First-principles data

orthorhombic ordered TaGe0.5Si1.5 in Amm2, no. 38, on the lattice of W2GeSi3
functional: DFT-PBEsol
D(E) averaged from about 0.2 eV below to about 0.2 eV above EF: 0.269 states/eV per atom

trigonal Ru5Co in P-3m1, no. 164, +3% biaxial strain in the (0001) plane
functional: MACE-MPA-0 (machine-learned potential)
average volume per atom: 14.0 Å³/atom

famatinite Cu3SbS4, +0.75% biaxial strain in the (001) plane
functional: DFT (LDA)
remark: doubtful
D(E) averaged from about 0.2 eV below to about 0.2 eV above EF: 0.270 states/eV per atom

Sr3CoIrO6 in R-3c, +3% biaxial strain in the (0001) plane
functional: DFT-PBEsol
lattice parameter a: 9.837 Å
c lattice constant: 10.82 Å
theoretical density: 6.699 g/cm3
avg. NN distance rNN: 2.165 Å
shortest center-to-vertex distance in the O coordination polyhedron: 2.030 Å
longest center-to-vertex distance in the O coordination polyhedron: 2.149 Å
experimental value: unstrained Sr3CoIrO6 (R-3c): a = 9.598, c = 11.138 Å (4 K, neutron powder diffraction)